Computed values

Compound, Symmetry, System, measured, Functional, Remark, Result
Pb4Nb2O9, "P-3m1, #164", at p = 2 GPa, -, DFT (PBE), -, harmonic mean of the directional hole effective masses 1.609 m₀
CsCl-type MgPd, -, +3% strain applied along the [001] axis, -, AM05, -, lowest optical phonon frequency at Γ (imaginary shown as negative) 250.5 cm-1
LuTaO4, "Pc, #7", -, -, DFT-LDA, without LO-TO splitting, highest-frequency Γ mode without LO–TO splitting 827 cm-1
B2 RuSi, -, -1% (001) biaxial strain, -, DFT (PBEsol), -, density of electronic states g(E) within roughly 0.2 eV on either side of the Fermi level 0.113 states/eV per atom; energy difference ΔE with respect to the unstrained lattice 4.900 meV per atom; mean in-plane stress σ∥ (positive = tensile) -6.090 GPa
In5GaSe5S, P3m1, "+3% uniaxial strain along [1-100], other dimensions held", -, PBEsol+D3, -, "energy difference ΔE with respect to the unstrained lattice 4.890 meV per atom; σ (uniaxial, tension positive) 2.172 GPa"
NaCrSe2, "R-3m, #166", "+3% biaxial strain in (0001), no Poisson relaxation", -, r2SCAN meta-GGA, -, mean nearest-neighbour distance 2.711 Å; shortest bond length from Se to its first coordination sphere 2.607 Å; longest Se–neighbour distance in the first coordination sphere 2.607 Å
YNi2B2C, I4/mmm, -, -, PET-OMat-S (machine-learned potential), -, volume per atom 10.9 Å^3/atom
PbTiO3, "R3m, #160", -, -, DFT (PBE), doubtful: the cell is unstable against strain in DFT, c11 223.1 GPa; c12 77.00 GPa; c13 36.45 GPa; c33 159.5 GPa; c44 -41.34 GPa
ZrSi2O6, "C222, #21", +3.6% (001) biaxial strain, -, DFT (PBE), -, volume per atom 17.8 Å^3/atom
Cu2HgSnSe4, I-4, +1% biaxial strain in the (001) plane, -, SevenNet-l3i5 (machine-learned potential), -, energy difference ΔE with respect to the unstrained lattice 0.742 meV per atom; mean in-plane stress σ∥ (positive = tensile) 0.463 GPa
PtNi, "P4/nmm, #129", -, "Ni0.5Pt0.5 (alloy, Fm-3m): ordered moment 0.28 μB (for Ni, magnetic diffuse neutron scattering)", DFT (PBEsol), -, density of electronic states g(E) within roughly 0.2 eV on either side of the Fermi level 1.601 states/eV per atom; average vF 2.661 10⁵ m/s; spin polarization near EF -53.52 %; largest local magnetic moment (spin contribution) 0.727 μ_B
ordered Sn0.2Si0.8C, "P3m1, #156", +0.8% (0001) biaxial strain, -, PBE0@PBE, -, calculated Eg 2.20 eV
ThCu2, P6/mmm, -, -, rVV10, -, ΔHf -0.24 eV/atom
rock-salt GdBi, -, +0.8% (111) biaxial strain, -, DFT-LDA, -, average vF 7.145 10⁵ m/s; largest local magnetic moment (spin contribution) 7.045 μ_B
BiSbO4, I41/a, -, -, DFT (PBE), -, calculated Eg 2.21 eV
β-Cu2HgI4, "I-42m, #121", +2.4% (100) biaxial strain, -, r2SCAN meta-GGA, -, average electron effective mass 0.24 m₀
SrBiO3, "P2_1/c, #14", -, -, MACE-MPA-0 (machine-learned potential), -, ΔHf -2.01 eV/atom
LiAg2, "P-62m, #189", -, -, DFT (PBE), -, unit-cell edge length a 7.765 Å; unit cell dimension c 2.874 Å; density ρ 7.391 g/cm^3; mean nearest-neighbour distance 2.718 Å; shortest bond length from Ag to its first coordination sphere 2.685 Å; longest Ag–neighbour distance in the first coordination sphere 2.974 Å
Tl2InI3, "Cmmm, #65", at p = 1.5 GPa, -, DFT (PBEsol), -, volume per atom 33.2 Å^3/atom
ordered Mg0.5Zn0.5O, "Pmn2_1, #31", -, Mg0.5Zn0.5O (alloy): band gap 4.5 eV (film), PBE0, -, calculated Eg 4.18 eV
AuSe3, "P4/mmm, #123", -, -, PBE+D4, -, calculated Eg 0.00 eV
LuOs2Si2, "I4/mmm, #139", -1.5% (100) biaxial strain, -, PET-OMat-S (machine-learned potential), -, volume per atom 16.2 Å^3/atom
MgCd5Se6, "P3m1, #156", -, -, DFT (PBEsol), -, lowest optical phonon frequency at Γ (imaginary shown as negative) 21.39 cm-1
InTe, -, ultrathin sheet, -, r²SCAN+D4+SOC, -, calculated minimum direct energy gap 1.839 eV
Ti2AgAl5, "P2, #3", -, -, DFT (PBEsol), -, volume per atom 16.1 Å^3/atom
Hf5Nb3, "Pm, #6", at p = 20 GPa, -, DFT-LDA, -, longest Hf–neighbour distance in the first coordination sphere 3.037 Å; volumetric strain -11.37 %
TiSnS4, "Imma, #74", -, -, r2SCAN meta-GGA, doubtful: the gap is so narrow that the bands may be crossed or inverted, calculated Eg 0.14 eV
beta-GaS, -, +1.6% (0001) biaxial strain, unstrained GaS (P63/mmc): band gap 2.53 eV, HSE06@PBE, -, calculated Eg 2.12 eV
VN, P63mc, +1.5% biaxial strain in the (0001) plane, unstrained VN (Fm-3m): volume 8.77 Å³/atom (diffraction), SCAN, -, volume per atom 10.7 Å^3/atom
CGeSi4, "Imm2, #44", -, -, PET-MAD-S 1.6 (machine-learned potential), -, ΔHf 0.25 eV/atom
brunogeierite (GeFe2O4), -, -0.8% strain applied along the [111] axis, "unstrained GeFe2O4 (spinel, Fd-3m): optical gap 2.3 eV (single crystal, approximate, optical absorption edge)", DFT (PBE), -, calculated Eg 0.00 eV
BaCd2S3, "Cmmm, #65", in the SrCd2S3 lattice, -, DFT (PBEsol), -, density of electronic states g(E) within roughly 0.2 eV on either side of the Fermi level 0.129 states/eV per atom